Crystal  Symmetry  System  Functional  Remark  Result  measured
AlP (aluminium phosphide)  R3̄m  -  DFT (PBE)  -  elastic constant C33 172.1 GPa; elastic constant C44 35.60 GPa; Poisson's ratio (Hill average) 0.254; Vickers hardness (empirical estimate) 6.560 GPa; longitudinal speed of sound in a polycrystal 7.668 km/s; transverse speed of sound in a polycrystal 4.402 km/s  AlP (zincblende, F-43m): Vickers hardness 9.4 GPa
ordered InSe₀.₅S₀.₅  -  ultrathin sheet, uniaxial strain of +1% in the sheet plane, transverse to the shortest primitive vector  DFT (PBEsol)  doubtful  hole mass (harmonic mean over directions) 3.124 m_e  -
potassium barium iron arsenide (KBaFe₄As₄)  Cmmm  -  DFT (PBE)  -  largest spin moment on one atom 1.750 μB  -
As (arsenic)  Cmce  -  PBE+D3(BJ)  -  lattice constant a 3.744 Å; lattice constant b 10.82 Å; lattice constant c 4.292 Å; density 5.724 g/cm³; mean distance to the nearest neighbour 2.484 Å  a = 3.65, b = 11, c = 4.47 Å (diffraction, on the paper's own axes), density 5.577 g/cm³ (arsenolamprite, X-ray density)
ScSbSe₃  R3m  8 GPa  DFT (PBEsol)  -  volume 21 Å³/atom  -
ordered MgZr₀.₅Ti₀.₅O₃  P4/mmm  -  MACE-MPA-0 (machine-learned potential)  -  lowest optical phonon at the zone centre (negative if imaginary) -244.1 cm⁻¹  -
intermetallic LuAu₂  I4/mmm  -  DFT (PBE)  doubtful  mean Fermi velocity 7.238 10⁵ m/s  -
ordered Sn₀.₅Ge₀.₅O  -  ultrathin sheet, uniaxially strained by +2.4% along a shortest lattice vector, transverse dimensions unchanged  HSEsol  -  electron affinity 2.3 eV  -